Calculated properties

Cu₂Ta₄O₁₁ (space group C2/c, #15) by r2SCAN+U => net magnetic moment 0.00 μB per atom
CaSnO3 (space group Pnma) by r2SCAN+rVV10 => volume 12.3 Å³ per atom [observed: volume = 12.42 Å³/atom (diffraction)]
barium fluorogermanate (space group R-3, #148) by r2SCAN+rVV10 => bulk modulus 52 GPa
KBa6Sr8Gd(O2)16 (space group P1) by r2SCAN meta-GGA => bulk modulus 74 GPa
In2GaTe3 (space group C2/m) by HSE06 hybrid DFT => net magnetic moment 0.00 μB per atom
PbMgI₄ (space group P2/m, #10) by r2SCAN+rVV10 => volume 38.5 Å³ per atom
Zn3BeS4 (space group I-42m) by HSE06 hybrid DFT => computed least direct gap 4.06 eV
Sb₄Si₃O₁₂ (space group I-43d, #220) by r2SCAN+rVV10 => density 4.75 g/cm³, energy above competing phases 6 meV/atom, cohesive energy 5.36 eV/atom
CoRu₂Zn (space group P-6m2, #187), (0001) slab, slab: large by r2SCAN meta-GGA => adsorption energy of N by r2SCAN -1.16 eV, adsorption energy of O by r2SCAN -0.55 eV, adsorption energy of N less that of O by r2SCAN -0.61 eV
PtTl₂ (space group I4/mcm, #140) by r2SCAN+rVV10 => volume 22.0 Å³ per atom [observed: volume = 21.58 Å³/atom (diffraction)]
InAlAs₂ (space group Pna2₁, #33) by r2SCAN meta-GGA => volume 25.4 Å³ per atom
Ca₅LaGe₃ (space group P3m1, #156) by GGA-PBEsol => computed band gap 0.00 eV
Zr₅Sn₃C (space group P6₃/mcm, #193), Heᵢ by r2SCAN meta-GGA (remark: in a cell of 18 atoms) => binding energy of one added He atom -2.73 eV, volume that one added He atom takes up 7.2 Å³
Ni₂Pd₄Pt₃ (space group Cmmm, #65), (191) slab by r2SCAN meta-GGA => work function 5.16 eV
RbKCuP (space group Pbcm, #57), (100) slab by HSE06, as a correction to r2SCAN+rVV10 => ionisation energy by HSE06 1.43 eV, electron affinity by HSE06 at the most stable face -0.49 eV
Fe₄GaAl₃ (space group Cmmm, #65) by r2SCAN meta-GGA => net magnetic moment 0.00 μB per atom